Computed values

formula & symmetry & case & functional & remark & theoretical energy band gap [eV] & observed \\
\hline
tetragonal FePdSc$_{2}$ & P4/mmm & - & optB88-vdW & - & 0.0 & - \\
CuCoP & F-43m & - & GGA-PBEsol & - & 0.0 & - \\
rhombohedral LaO$_{3}$Y & R$\bar{3}$ & - & GGA-PBEsol & - & 3.9 & - \\
trigonal Hf$_{2}$SSe$_{3}$ & P$\bar{3}$m1 & - & MS0 & - & 0.8 & Hf2SSe3 (alloy, P-3m1): band gap 1.35 eV (300 K, optical absorption edge) \\
Rb3KH4 & Pm-3m & - & DD-r²SCANH & - & 5.3 & - \\
orthorhombic AlCuNi$_{2}$ & Pmmm & - & MS-B86bl & - & 0.0 & - \\
trigonal BaO$_{6}$Ta$_{2}$ & P$\bar{3}$1m & under biaxial strain of -0.8% in the (0001) plane & BLYP & - & 4.2 & unstrained BaO6Ta2 (orthorhombic): band gap 4.1 eV \\
Hf3Si2 & P4/mbm & +0.5% biaxial strain in the (001) plane & HSE & - & 0.0 & - \\
trigonal GeS$_{2}$Se$_{6}$Sn$_{3}$ & P3m1 & under biaxial strain of +1.6% in the (0001) plane & HSE06+D3(BJ) & - & 0.7 & - \\
NbMoPt6 & P-6m2 & - & PBEsol+DMFT & - & 0.0 & - \\
orthorhombic Ag$_{2}$O$_{3}$ & Fdd2 & - & PBEsol0 & - & 2.7 & - \\
tetragonal Pd$_{2}$YZn & P4/mmm & - & DFT-LDA & - & 0.0 & - \\
GaB4As3Sb2 & R3m & - & rMGGAC & - & 0.0 & - \\
tetragonal AsCuMn & P4/nmm & - & BLYP & not the ground state & 0.0 & - \\
tetragonal Co$_{2}$NbSi$_{2}$Ta & P$\bar{4}$m2 & - & HSE & doubtful: the step to a band edge, which was taken from another method's bands, may not hold here & 1.7 & - \\
monoclinic Si$_{4}$TiWZr$_{2}$ & Pm & - & r²SCAN & - & 0.0 & - \\
SrLaCuGa & F-43m & - & HSE & - & 0.0 & - \\
In3Ga5As8 & R3m & - & PBE0-1/3+SOC & - & 1.5 & - \\
rhombohedral CdSSeZn & R3m & under uniaxial strain of -4.5% in the [0001] direction & PBE0 & - & 2.5 & Cd0.5Zn0.5S0.5Se0.5 (wurtzite, P63mc): band gap 2.43 eV (film, 300 K, optical transmission) \\
monoclinic Se$_{6}$Sn$_{2}$Ti & C2/m & under biaxial strain of -3% in the (001) plane & HSE & doubtful & 0.3 & - \\
scheelite-type ScVO4 & I41/a & - & r²SCAN & - & 2.8 & ScVO4 (I41/amd): optical gap 3.49 eV (77 K, lowest band of the luminescence excitation spectrum) \\
Pt2IrCu3 & P4/mmm & - & HISS & - & 0.0 & - \\
SrZn2GaGe & I4mm & - & DFT-LDA & - & 0.0 & - \\
BaC2 & C2/m & on the lattice of CaC2 & DFT-LDA & doubtful: a control may not isolate what it is meant to, or may not be quite as described & 0.6 & - \\